Calculated properties

| formula | symmetry | case | method | remark | result | experimental value |
|---|---|---|---|---|---|---|
| MoReS4 | No. 187 | - | r2SCAN+rVV10 | - | volume 18.1 Å³ per atom | - |
| ZnGeO2 | No. 36 | at 3 GPa | HSE06@PBE | doubtful: the step to a band edge, which was taken from another method's bands, may not hold here | calculated band gap 2.55 eV | - |
| NaOH (caustic soda) | No. 57 | - | PBEsol | - | volume 9.5 Å³ per atom | NaOH (P21/m): volume 10.98 Å³/atom (diffraction) |
| Zr3Ta3Ga4 | No. 38 | under biaxial strain of +0.8% in the (001) plane | PBE | - | density of states within about 0.2 eV of the Fermi level 0.750 states/eV per atom; energy relative to the unstrained cell 1.907 meV/atom; mean in-plane stress, positive in tension 2.142 GPa | - |
| Ni5Co3Al8 | No. 47 | lattice parameters set to Ru5Co3Al8 values | PBEsol | - | mean distance to the nearest neighbour 2.525 Å; mean distance from the Ni site to its first shell of neighbours 2.632 Å | - |
| InScO3 | No. 161 | at 10 GPa | LDA | - | electron effective mass 0.41 electron masses | - |
| SiZrO4 | P21 | - | PBE | - | calculated band gap 2.38 eV | SiZrO4 (body-centred tetragonal, I41/amd): band gap 6.5 eV (approximate) |
| SnWO5 | No. 31 | uniaxial strain ∥ [001]: +0.8% | PBE | - | lattice constant a 3.805 Å; lattice constant b 3.888 Å; lattice constant c 13.77 Å; density 6.236 g/cm³; mean distance to the nearest neighbour 1.902 Å; shortest distance from W to its first shell of neighbours 1.791 Å | - |